Simulation summary

AgAu2NpSe6 in C2/m was studied in r2SCAN+rVV10, where its net magnetic moment μ equals 0.30 Bohr magnetons per atom. Bi<sub>2</sub>CoTe<sub>5</sub> in P-3 was studied in r2SCAN+rVV10, where its net magnetic moment μ equals 0.00 Bohr magnetons per atom. BaLaV2O6 in P4/nmm was studied in DFT-HSE06, where its calculated band-gap energy equals 1.97 eV. Within r2SCAN+U, GeO<sub>2</sub>Ti in P-1 is found to have a calculated band-gap energy of 0.00 eV. Within DFT-r2SCAN, the (010) surface of Ca2Y2MnFeZr2O12 in Cc is found to have a VBM depth below vacuum of 5.23 eV. Mn<sub>3</sub>MoN<sub>4</sub> in P6<sub>3</sub>/mmc was studied in DFT-r2SCAN, where its largest atomic magnetic moment equals 3.58 μB, its magnetic polarization J equals 0.00 T, its unsigned degree of spin polarisation at E<sub>F</sub> equals 0.00 % and its FM stabilisation energy against the most favourable competing order equals -179 meV per magnetic atom. Within r2SCAN+U, Ba<sub>4</sub>Mo<sub>2</sub>O<sub>12</sub>Re in R-3m is found to have a density of 6.78 g/cm3. Within DFT-r2SCAN, Lu<sub>2</sub>O<sub>5</sub>Zn<sub>2</sub> in P2<sub>1</sub>/c is found to have a V/N of 13.0 A^3/atom. AlFe<sub>3</sub>MnO<sub>24</sub>Sc<sub>3</sub>Y<sub>8</sub> in Cc was studied in DFT-r2SCAN, where its V/N equals 11.5 A^3/atom. Within DFT-HSE06, LiSi2N3 in Cc is found to have a calculated band-gap energy of 4.39 eV. Experiment gives LiSi2N3 (Cmc21) an optical gap of 6.4 eV (the energy of exciton creation, at an unstated temperature, by diffuse reflectance). Fe<sub>2</sub>GaO<sub>6</sub>V in R3 was studied in r2SCAN+U, where its largest atomic magnetic moment equals 3.93 μB, its magnetic polarization J equals 0.23 T and its FM stabilisation energy against the most favourable competing order equals -162 meV per magnetic atom. a Hf<sub>2</sub>IrMn(1 1 0) slab in Fm-3m (no spin) was studied in DFT-r2SCAN, where its surface energy γ equals 2.58 J/m^2. Within DFT-r2SCAN, Al<sub>2</sub>N<sub>2</sub>O<sub>3</sub>SiSr in P2<sub>1</sub>2<sub>1</sub>2<sub>1</sub> is found to have a density of 3.63 g/cm3, a decomposition energy (negative if stable) of 3 meV atom⁻¹ and a cohesive energy of 6.08 eV atom⁻¹. In the lab, Al2N2O3SiSr (P212121) shows a density of 3.701 g/cm³ (orthorhombic, calculated from lattice parameters). As<sub>2</sub>MnZn<sub>2</sub> in P-3m1 (double counting: fixed, bands: r2scan, kelvin: 600) was studied in r2SCAN+DMFT at 600 K with a fixed double counting, where its magnetic-ion character at the poorer band edge in DMFT, set to 0 if gapless or if a wide band determines the gap equals 20 % and its mean persistent Mn moment (DMFT) equals 4.42 μB. Within r2SCAN+rVV10, Bi<sub>2</sub>GeSe<sub>5</sub> in Pnma is found to have a net magnetic moment μ of 0.00 Bohr magnetons per atom. Within DFT-r2SCAN, N<sub>2</sub>ScTi in R-3m is found to have a G-modulus of 192.9 GPa and a Young's modulus of elasticity of 462 GPa.